Calculated properties

Within HSEsol, Al2TeSe in R3m is found to have a calculated Eg^dir of 1.981 eV. Li2GeSe2Te in Imm2 (under biaxial strain of +3% in the (001) plane) was studied in HISS+SOC, where its calculated Eg^dir equals 1.970 eV. Within HSE06, Zn3SeTe2 in Pmm2 is found to have a calculated Eg^dir of 1.878 eV. Within HSE06, Be2MgN2 in P-3m1 is found to have a calculated Eg^dir of 6.637 eV. Within PBEsol, GeSi6C7 in R3m (at the lattice parameters of SnSi6C7) is found to have a calculated Eg^dir of 2.989 eV. Within DD-r2SCANH, ZnS in R3m (under biaxial strain of +4.5% in the (0001) plane) is found to have a calculated Eg^dir of 3.379 eV. Measurements on unstrained ZnS (β, zincblende, F-43m) find a band gap of 3.84 eV. InCa2SbO6 in C2/m (under biaxial strain of +0.8% in the (100) plane) was studied in LDA, where its calculated Eg^dir equals 2.339 eV. When unstrained InCa2SbO6 (P21/c) is measured, the band gap is 4.5 eV (powder, diffuse reflectance). Within r2SCAN, TaK3SeTe3 in R3m (+0.8% axial strain in the [1-100] direction) is found to have a calculated Eg^dir of 1.610 eV. Within r2SCAN, B3N2P in C222 (at 6 GPa) is found to have a calculated Eg^dir of 1.659 eV. Al4InAs4Sb in I-4m2 was studied in PBEsol, where its calculated Eg^dir equals 0.852 eV. GaInB3N5 in Cm was studied in r2SCAN+SOC, where its calculated Eg^dir equals 2.687 eV. Within HSE06, Cs2HgGeSe4 in I-42m is found to have a calculated Eg^dir of 2.602 eV.